Computed values

- LiAsSe2 in C2/m, no. 12, (110) face, film thickness 5.4 Å: HSE06@PBE electron affinity 4.72 eV
- trigonal tellurium in P3121, no. 152, (0001) face, film thickness 6.0 Å: hybrid DFT (HSE06) electron affinity 5.20 eV [measured: Te (hexagonal, P3121): electron affinity = 4.44 eV]
- zinc-blende InP in F-43m, (110) surface, 8.3 Å film: DFT (r2SCAN) electron affinity 3.85 eV [measured: electron affinity = 4.4 eV ((110) face, derived from the photoelectric threshold)]
- lutetium(III) fluoride (LuF3) in P-3c1, no. 165, (0001) face, film thickness 6.8 Å: DFT (PBE) electron affinity 2.26 eV
- alpha-gallium sesquioxide, (0001) face, film thickness 9.0 Å: DFT (LDA) electron affinity 4.38 eV [measured: Ga2O3 (C2/m): electron affinity = 4 eV]
- indium monochloride (InCl), nanosheet: DFT (PBEsol) electron affinity 2.57 eV
- GaBP2 in R3m, no. 160, (11-20) face, film thickness 7.0 Å: HSE06@PBE electron affinity 4.33 eV
- Al2PSb in R3m, no. 160, (11-20) face, film thickness 6.2 Å: DFT (PBE) electron affinity 5.01 eV
- 4H-stannic sulfide in P63mc, no. 186, nanosheet, 3-layer slab: r2SCAN+rVV10 electron affinity 5.34 eV [measured: SnS2 (P-3m1): electron affinity = 4.24 eV]
- SnGeO4 in Cmmm, no. 65, (010) face, film thickness 13.3 Å: DFT (PBE) electron affinity 6.57 eV
- GaAlSb2 in P3m1, (11-20) surface, 6.6 Å film: DFT (PBE) electron affinity 4.50 eV
- LiSbTe2 in P-3m1, no. 164, (10-10) face, film thickness 14.8 Å: hybrid DFT (HSE06) electron affinity 4.01 eV
- SnSiO4 in I-4, no. 82, (100) face, film thickness 10.5 Å: DFT (PBE) electron affinity 5.47 eV
- WSSe in R3m, no. 160, nanosheet, 2-layer slab: DFT (LDA) (remark: doubtful) electron affinity 3.63 eV
- InGa4P5 in Cm, (010) surface, 7.8 Å film: DFT (LDA) electron affinity 4.34 eV
- anhydrous lithium hydroxide (LiOH) in P4/nmm, no. 129, nanosheet, 1 ML: DFT (PBE) electron affinity 0.80 eV
- Sn2Ge2TeSe3, nanosheet: DFT (r2SCAN) (remark: doubtful) electron affinity 3.21 eV
- SnGeSeTe in R3m, no. 160, (010) face, film thickness 4.2 Å: PW91 electron affinity 3.97 eV
- vacancy-ordered double perovskite rubidium hexaiodoplatinate(IV), (111) face, film thickness 12.9 Å: DFT (PBEsol) electron affinity 4.87 eV
- arsenic mononitride (AsN) in Cmc21, no. 36, nanosheet, 2-layer slab: DFT (LDA) electron affinity 3.63 eV
- 2H-aluminum monophosphide, (11-20) face, film thickness 9.7 Å: revTPSS electron affinity 3.83 eV
- Li4CaMgSi2 in R3m, no. 160, (11-20) face, film thickness 9.0 Å: r2SCAN+D4 electron affinity 3.09 eV
- 2H-tungsten(IV) telluride, nanosheet, 1 ML: rev-vdW-DF2 electron affinity 3.78 eV
- Mo2SSe3 in Pmn21, no. 31, nanosheet, 2-layer slab: DFT (LDA) (remark: doubtful) electron affinity 4.65 eV